Calculated properties

Na2BeF4 (Ama2) by DFT (r2SCAN) => volume 11.5 Å³ per atom [experimental value: Na2BeF4 (P21/c): volume = 12.51 Å³/atom (diffraction)]
Cu5V2O8 (P-1), temperature: 300 by Boltzmann equation in r2SCAN+U (remark: without scattering by spins) => mean lattice thermal conductivity in r2SCAN+U at 300 K 1.26 W/(m K), lattice thermal conductivity in its worst direction at 300 K by the Boltzmann equation in r2SCAN+U 0.73 W/(m K), ratio of the best direction's lattice thermal conductivity to the worst's at 300 K by the Boltzmann equation in r2SCAN+U 2.50
WRe (212) surface (P4/nmm, tetragonal) by DFT (r2SCAN) => surface energy 3.41 J/m²
BaLaSbSe (R3m), (10-17) surface by DFT (r2SCAN) => surface energy 0.58 J/m²